Simulation summary

* Mn2Se3 (space group R-3, No. 148): r2SCAN+rVV10 density 5.50 g/cm^3, decomposition energy (negative if stable) 25 meV/atom, energy of cohesion 3.76 eV per atom, density of states at the Fermi level 0.44 per eV per atom
* Ti4NbCo5 (space group P4/mmm): PBEsol density 7.48 g/cm^3, decomposition energy (negative if stable) 15 meV/atom, density of states at the Fermi level 0.77 per eV per atom
* Fe3H9S2O15 (space group P1, No. 1): derived from the RPA on the spins' coupling (on r2SCAN+U's orbitals) ΔE_RPA = E(FM) − E(lowest antiparallel order) 64 meV per magnetic atom
* Rb4HgS3 (space group Cc): r²SCAN cell volume per atom 36 Å3/atom
* TiGeO4 (space group P-421m): HSE06 theoretical E_gap 3.3 eV
* BaCoSiO4 (space group P63): HSE06+D3 E_form -2.7 eV per atom
* Cu2Al2Se3S (space group C2, No. 5): r²SCAN magnetic moment per atom 0.0 Bohr magnetons per atom
* Nb2FeCo3 (space group P63/mmc): r²SCAN E_form -0.1 eV per atom
* CaPt4Ge2 (211) (space group P42/mnm, No. 136): r²SCAN work function 4.4 eV
* L12 Fe3Ni: r²SCAN E_form 0.0 eV per atom
* Fe5Co (100) (space group Cmmm, No. 65): r²SCAN work function 4.9 eV
* Pd(AsF6)2 (space group P-1, No. 2): r2SCAN+rVV10 theoretical E_gap 2.5 eV
* CrSe2 (chromium diselenide) (space group P-3m1, No. 164), j: 0.25, double counting: fixed, bands: pbesol, kelvin: 600: PBEsol+DMFT at 600 K with J = 0.25 eV and a fixed double counting, paramagnetic DMFT-calculated electronic gap of the paramagnet 0.0 eV, mass renormalisation factor within DMFT 1.98, γ per formula unit (DMFT) 18.4 mJ/(mol K²), maximum persistent local moment μ_loc (one Cartesian component, paramagnetic DMFT) 1.11 Bohr magnetons, largest equal-time local moment along one axis in DMFT 2.04 Bohr magnetons [expt.: CrSe2 (1H (trigonal prismatic) monolayer, P63/mmc): band gap 0.75 eV (monolayer, film, nanostructure, scanning tunneling spectroscopy)]
* Mn3Ga2Al2 (space group I4/mmm): r²SCAN E_form -0.2 eV per atom
* α2-trititanium aluminide: r2SCAN+DMFT at 600 K with a fixed double counting, paramagnetic DMFT-calculated electronic gap of the paramagnet 0.0 eV, mass renormalisation factor within DMFT 1.20, γ per formula unit (DMFT) 6.3 mJ/(mol K²), DMFT instantaneous local magnetic moment 1.638 Bohr magnetons, long-time μ_loc (DMFT) 0.12 Bohr magnetons [expt.: band gap 0 eV (metallic, no gap)]
* ScWO4 (space group P2/c): the RPA on the spins' coupling (on r2SCAN+U's orbitals) FM stabilisation energy in the random-phase approximation (RPA) -21 meV per magnetic atom